{"compound": "tantalum nitride TaN", "space_group": "P-6m2", "method": "PBEsol on r2SCAN geometries", "formation energy [eV per atom]": -1.33, "measured": "TaN (phase not stated): formation enthalpy -1.26 eV/atom (298 K)"}
{"compound": "zirconium chloride ZrCl4", "space_group": "P2/c", "method": "rev-vdW-DF2", "remark": "not checked against measurements; has imaginary modes", "formation energy [eV per atom]": -1.99, "measured": "formation enthalpy -982 kJ/mol, or -2.04 eV/atom (298 K)"}
{"compound": "Pt2Al3 intermetallic", "space_group": "P-3m1", "method": "optB88-vdW//rev-vdW-DF2", "formation energy [eV per atom]": -1.03, "measured": "formation enthalpy -475 kJ/mol (quoted from the de Boer and Pretorius compilations)"}
{"compound": "molybdenum phosphide MoP4", "space_group": "C2/c", "method": "RPBE//rev-vdW-DF2", "remark": "not checked against measurements", "formation energy (from solid Mo and black phosphorus) [eV per atom]": -0.35}
{"compound": "MoB", "space_group": "I41/amd", "method": "RPBE//rev-vdW-DF2", "remark": "not checked against measurements", "formation energy [eV per atom]": -0.51, "measured": "formation enthalpy -104 kJ/mol (at 298 K)"}
{"compound": "CrB-type TaB", "method": "r2SCAN+rVV10//rev-vdW-DF2", "remark": "not checked against measurements", "formation energy [eV per atom]": -0.90}
{"compound": "tantalum oxide Ta2O5", "space_group": "C2/m", "method": "rev-vdW-DF2", "remark": "not checked against measurements; has imaginary modes", "formation energy [eV per atom]": -2.96, "measured": "Ta2O5 (β): formation enthalpy -489 kcal/mol (powder, 298.15 K, combustion bomb calorimetry)"}
{"compound": "scandium carbide Sc2C", "space_group": "P-3m1", "method": "r2SCAN+rVV10//rev-vdW-DF2", "remark": "not checked against measurements; counts from a magnetic state of an element, which rev-vdW-DF2 finds nonmagnetic", "formation energy [eV per atom]": -0.56}
{"compound": "TiAl3 intermetallic", "space_group": "I4/mmm", "method": "DFT-r2SCAN", "formation energy [eV per atom]": -0.44, "measured": "TiAl3 (DO22, I4/mmm): formation enthalpy -146.4 kJ/mol (298 K)"}
{"compound": "rhodium iodide RhI3", "space_group": "C2/m", "method": "rev-vdW-DF2", "remark": "not checked against measurements", "formation energy (from solid Rh and I₂ gas) [eV per atom]": -0.56}
{"compound": "niobium phosphide Nb2P", "space_group": "Pmma", "method": "rev-vdW-DF2", "remark": "not checked against measurements", "formation energy (from solid Nb and black phosphorus) [eV per atom]": -0.85}
{"compound": "ZrB2", "space_group": "P6/mmm", "method": "PBEsol on r2SCAN geometries", "formation energy [eV per atom]": -1.08, "measured": "formation enthalpy -322.59 kJ/mol (298 K)"}